DFT results

compound	symmetry	system	theory	remark	result	expt.
AuTeI	#14	-3% biaxial strain in the (010) plane	PBE+D3(BJ)	-	lattice constant a 6.832 Å; lattice constant b 7.819 Å; lattice constant c 7.199 Å; density 8.097 g/cm³; mean distance to the nearest neighbour 2.674 Å; shortest distance from Te to its first shell of neighbours 2.662 Å	AuTeI (P21/c): a = 7.313, b = 7.624, c = 7.255 Å (crystal structure determination, on the paper's own axes)
AgSbOTe	#156	at 6 GPa	PBE+D3(BJ)	-	lattice constant a 3.183 Å; lattice constant c 25.67 Å; density 8.252 g/cm³; mean distance to the nearest neighbour 2.427 Å; shortest distance from Ag to its first shell of neighbours 2.325 Å; longest distance from Ag to its first shell of neighbours 2.952 Å	-
Cu2FeGeS4	I-42m	-0.8% uniaxial strain along [001]	DFT (PBE)	not the ground state	lattice constant a 5.348 Å; lattice constant c 10.48 Å; density 4.251 g/cm³; mean distance to the nearest neighbour 2.298 Å; shortest distance from Fe to its first shell of neighbours 2.301 Å; longest distance from Fe to its first shell of neighbours 2.301 Å	unstrained Cu2FeGeS4 (tetragonal, I-42m): a = 5.325 Å, density 4.25 g/cm³ (experimental density)
Ru5Pt3Ag2	#65	-	DFT (PBE)	-	lattice constant a 3.875 Å; lattice constant b 19.43 Å; lattice constant c 3.998 Å; density 14.41 g/cm³; mean distance to the nearest neighbour 2.710 Å; shortest distance from Pt to its first shell of neighbours 2.726 Å	-
Ta3VO10	#6	at 8 GPa	DFT (PBEsol)	-	lattice constant a 6.052 Å; lattice constant b 3.679 Å; lattice constant c 7.081 Å; density 7.950 g/cm³; mean distance to the nearest neighbour 1.887 Å; shortest distance from O to its first shell of neighbours 1.825 Å	-
VNiGe2Si2	F222	-	DFT (PBE)	-	lattice constant a 4.571 Å; lattice constant b 7.991 Å; lattice constant c 9.150 Å; density 6.181 g/cm³; mean distance to the nearest neighbour 2.639 Å	-
Cd3B2Pb3C2	#187	at 4 GPa	DFT (PBE)	-	lattice constant a 3.922 Å; lattice constant c 14.23 Å; density 8.795 g/cm³; mean distance to the nearest neighbour 2.383 Å; shortest distance from Pb to its first shell of neighbours 2.264 Å; longest distance from Pb to its first shell of neighbours 2.545 Å	-
WMo2N3	C2/m	C2/m order with 33% unlike pairs	r2SCAN meta-GGA	-	lattice constant a 12.46 Å; lattice constant b 2.846 Å; lattice constant c 7.558 Å; density 11.51 g/cm³; mean distance to the nearest neighbour 2.168 Å; β of the conventional cell 115.9 °	-